PBEsol gives Hg4ZnSe5 (R3m, rhombohedral) (-0.5% equibiaxial strain in (0001)) a volume of 27.5 Å^3/atom. PBEsol gives FeCoNi (P2/m, monoclinic) (+1.6% [001] uniaxial strain, lateral dimensions fixed) a D(E) averaged from about 0.2 eV below to about 0.2 eV above EF of 0.820 states/eV per atom, a spin polarization near the Fermi level of -62.25 % and a largest local spin magnetic moment μ_spin of 2.661 μB. Measurements on unstrained AlNi (Pm-3m) find a volume of 11.96 Å³/atom (diffraction). PET-MAD-S 1.6 (machine-learned potential) gives AlNi (R-3m) (+3% biaxial strain in the (0001) plane) a volume of 12.7 Å^3/atom. Experiment gives MnPd (P4/mmm) a = 2.877, c = 3.585 Å (diffraction). PBE predicts that L10 MnPd (P4/mmm) (remark: not the ground state) has a density of 8.825 g/cm³, an average distance from each atom to its closest neighbor of 2.711 Å, a unit cell dimension a of 2.992 Å, a cell parameter along the c axis of 3.391 Å and a mean bond length between the Pd site and its 12 nearest neighbours of 2.805 Å. LDA gives In4AlP2Sb3 (Imm2, orthorhombic) (under biaxial strain of +1% in the (001) plane, other dimensions fixed) a strain energy per atom of 2.200 meV per atom and an average in-plane stress (σxx + σyy)/2 (tensile > 0) of 1.183 GPa. When Mo (Im-3m) is measured, the bulk modulus is 262 GPa (bcc, single crystal, 300 K, adiabatic). PBE predicts that Mo (Im-3m) has a bulk modulus B0 of 265 GPa. As measured, Ni3Si (Pm-3m) has a = 3.507 Å (Cu3Au type) and a density of 7.87 g/cm³. PBEsol predicts that L12 trinickel silicide has a unit cell dimension a of 3.461 Å, a density of 8.179 g/cm³ and an average distance from each atom to its closest neighbor of 2.447 Å. r2SCAN predicts that a two-dimensional (2D) nanosheet of VS2 (vanadium disulfide) has a largest local spin magnetic moment μ_spin of 1.006 μB.